Calculated properties

According to r²SCAN0, BaGd2CuO5 (Pnma) has a calculated band gap of 5.2 eV.

At the revTPSS level, CoS2 (Pa-3) shows a net moment of 0.3 μB/atom. Measurements on it find a saturation moment per atom of 0.3 μB (pyrite).

At the LAK level, D022 NbAl3 shows an energy of formation of -0.5 eV/atom.

At the optB86b-vdW level, α-Zr shows a longitudinal speed of sound of 4.63 km/s, a transverse speed of sound of 2.23 km/s and a Debye temperature of 262 K. In the lab, Zr (P63/mmc) shows a longitudinal speed of sound of 4650 m/s (hexagonal, 298 K), a transverse speed of sound of 2.25 km/s (polycrystal, 293 K) and a Debye temperature of 291 K (compiled low-temperature limit).

At the DFT (LDA) level, corundum-type Mg4Ta2O9 (P-3c1) (remark: without LO-TO splitting) shows a top optical phonon of 819 cm-1. Experiment gives Mg4Ta2O9 (P-3c1) a highest zone-centre phonon of 823 cm⁻¹ (powder, 84 K, Raman scattering).

At the DFT-r2SCAN level, TaCl5 (No. 12) shows a lattice constant a of 18.896 Å, a lattice constant b of 18.106 Å, a lattice constant c of 6.022 Å and a cell angle β of 90.57 degrees.

At the vdW-DF3-opt2 level, NaAl11O17 (No. 194) shows a volume of 11 Å³/atom. Experimentally, NaAl11O17 (P63/mmc) has a volume of 10.53 Å³/atom (diffraction).

At the r²SCAN, harmonic level, Ta2AlC MAX phase (No. 194) (remark: the same as without the splitting, since it is a metal in r²SCAN) shows a highest phonon at Γ with LO-TO splitting of 666 cm⁻¹.

According to vdW-DF3-opt2, gaspéite (NiCO3) (remark: in its own antiferromagnetic order) has a net moment of 0.0 μB/atom.

According to DFT-PBEsol, CdSnP2 chalcopyrite has an energy of formation of -0.1 eV/atom. Experiment gives CdSnP2 (I-42d) a formation enthalpy of -89.8 kJ/mol.

At the r²SCAN0 level, åkermanite (Ca2MgSi2O7) shows a calculated band gap of 7.5 eV. As measured, it has an optical gap of 7.0 eV (roughly, between 10 K and room temperature, from the excitation spectra of Eu²⁺).

At the PBE+U level, Mn7SiO12 (No. 142) shows a spin moment of Mn of 4.22 μB.

At the vdW-DF3-opt2 level, delta3-MoN shows a volume of 10 Å³/atom. When it is measured, the volume is 10.01 Å³/atom (diffraction).

According to G₀W₀@HSE06, diamond-cubic Ge (Fd-3m) (on the r2SCAN structure) has a calculated band gap of 0.9 eV.

According to DFT-r2SCAN, monoclinic Sr2CaWO6 has a volume of 14 Å³/atom. In experiments on it, the volume is 13.84 Å³/atom (293 K, diffraction).

According to AM05, zinc-blende HgSe (F-43m) has a TO phonon at Γ of 119 cm⁻¹. Experimentally, it has a zone-centre TO phonon of 130 cm⁻¹ (zinc blende, 298 K, resonance Raman scattering).

According to MS2, hedenbergite (CaFeSi2O6) has a volume of 11 Å³/atom. Experiment gives it a volume of 11.25 Å³/atom (diffraction).

According to r²SCAN+D4, orthorhombic CsPbBr3 has a volume of 40 Å³/atom. When it is measured, the volume is 39.83 Å³/atom (diffraction).

At the r²SCAN0 level, LiNiPO4 (Pnma) shows a calculated least direct gap of 7.62 eV. Measurements on it find an optical gap of 5.1 eV (powder, main absorption edge in diffuse reflectance).

According to HISS, NdScO3 (Pnma) (on the r2SCAN structure) (remark: 4f levels left out) has a calculated least direct gap of 7.06 eV. Experiment gives NdScO3 (Pnma) a band gap of 5.52 eV (film, ellipsometry).

At the QSGW with the vertex level, 2H-MoSe2 (No. 194) (lattice parameters and atomic positions from r2SCAN+rVV10) shows a calculated least direct gap of 1.70 eV. As measured, it has a smallest direct gap of 1.47 eV (single crystal, optical absorption).

At the r²SCAN+D3 level, Mo2S3 (P21/m) shows a volume of 16 Å³/atom. Measurements on it find a volume of 16.48 Å³/atom (diffraction).

At the BLYP level, berthierite (FeSb2S4) (remark: it relaxed far from the starting structure) shows a calculated band gap of 0.0 eV.

According to r²SCAN+D4, LaNi12B6 (No. 36) has a longitudinal speed of sound of 6.65 km/s, a transverse speed of sound of 3.63 km/s and a Debye temperature of 558 K.

At the vdW-DF3-opt2 level, delafossite CuInO2 (No. 166) shows a volume of 14 Å³/atom. Experimentally, it has a volume of 13.60 Å³/atom (diffraction).

According to RPBE, SmAlO3 (Pnma) has an electronic permittivity of 4.34.

According to BEEF-vdW, with its ensemble's spread, C14 HfAl2 has an energy of formation of -0.5 eV/atom.

At the r²SCAN0 level, rhombohedral Sb2Te3 (R-3m) shows a bulk modulus of 22 GPa. In experiments on it, the bulk modulus is 40 GPa (equation of state with B' = 4.0).

According to LC-ωPBE, scheelite SrWO4 (geometry: r2SCAN) has a calculated band gap of 11.8 eV.

According to DFT-PBEsol, EuB6 (No. 221) has a bulk modulus of 159 GPa. Experiment gives it a bulk modulus of 139 GPa (powder, 295 K, synchrotron X-ray diffraction to 30 GPa in neon).

According to DFT-HSE06, rutile MnF2 (No. 136) (remark: of the electrons alone, at long wavelengths) has a refractive index of 1.51 and a birefringence of 0.0269. When it is measured, the refractive index is 1.476 (rutile, single crystal) and the size of the birefringence is 0.029 (at 632 nm).

At the DFT-PBE level, Sr(OH)2 (Pnma) shows an energy of formation of -1.8 eV/atom. Experiment gives it a formation enthalpy of -959.4 kJ/mol (298 K).